Simulation summary

HfSSe (P3m1) by vdW-DF (remark: without LO-TO splitting) → highest zone-center phonon 290 cm-1
Ta3Te4 (C2/m) by PET-OMat-S (machine-learned potential) (remark: without LO-TO splitting) → highest zone-center phonon 203 cm-1
TiO2-II (Pbcn), ε_[001] = +0.8%, uniaxial by Buckingham (force field) (remark: without LO-TO splitting) → highest zone-center phonon 842 cm-1 [experimental value: unstrained TiO2 (rutile, P42/mnm): highest zone-centre phonon 826 cm⁻¹ (Raman)]
BaAg5 (P6/mmm), in the unit cell of BaSn5 by PBE (remark: without LO-TO splitting) → highest zone-center phonon 120 cm-1